Q: What does PBEsol give for Fe2Co5Ni (I4/mmm)?
A: The lattice constant a is 4.929 Å, the c is 6.963 Å, the mass density is 9.129 g/cm³ and the mean NN distance is 2.463 Å.

Q: What does r2SCAN give for Hf2N2Se (P63/mmc) (biaxially strained by -1.6% in the (0001) plane)?
A: The lattice constant a is 3.549 Å, the c is 13.30 Å, the mass density is 10.62 g/cm³, the mean NN distance is 2.251 Å, the minimum first-shell distance around Hf is 2.096 Å and the distance from hafnium to the furthest atom in its first coordination sphere is 2.182 Å.

Task: estimate the HSE06 result for CuV2O6 (P-1) (uniaxial strain ε = -2% along [001]).
Answer: lattice constant a 3.613 Å, unit-cell parameter b 5.074 Å, c 6.658 Å, mass density 3.715 g/cm³, mean NN distance 1.718 Å and minimum first-shell distance around O 1.630 Å
Experimentally, CuV2O6 (triclinic, P-1) has a = 9.168, b = 3.543, c = 6.478 Å (crystal structure determination, on the paper's own axes).

Task: estimate the r2SCAN result for MgCuSTe (P4/mmm) (under 1.5 GPa pressure).
Answer: lattice constant a 3.710 Å, c 5.664 Å, mass density 5.273 g/cm³, mean NN distance 2.623 Å, minimum first-shell distance around Mg 2.623 Å and distance from magnesium to the furthest atom in its first coordination sphere 2.832 Å

Task: estimate the r2SCAN result for Mg2Ti3O8 (C2/m) (remark: doubtful: two programs disagree under PBEsol).
Answer: lattice constant a 10.33 Å, c 4.931 Å and conventional-cell β 110.9 degrees

Q: What does PBEsol give for NpSe (Fm-3m)?
A: The lattice constant a is 5.689 Å, the mass density is 11.40 g/cm³ and the mean NN distance is 2.845 Å.
When NpSe (Fm-3m) is measured, a = 5.805 Å (NaCl type, 298 K).

Q: What does HSE06+D3 give for PbRuO3 (P21/m) (under 2 GPa pressure)?
A: The lattice constant a is 6.504 Å, the unit-cell parameter b is 3.139 Å, the c is 6.538 Å, the mass density is 9.232 g/cm³, the mean NN distance is 2.028 Å and the minimum first-shell distance around Pb is 2.315 Å.

Task: estimate the r2SCAN result for Mn4FeRu3Ni4Ga4 (P-43m) (uniaxial strain ε = +0.75% along [111]).
Answer: lattice constant a 5.854 Å, mass density 9.041 g/cm³, mean NN distance 2.507 Å, minimum first-shell distance around Ni 2.510 Å, distance from nickel to the furthest atom in its first coordination sphere 2.928 Å and mean transverse strain ε_trans -0.167 %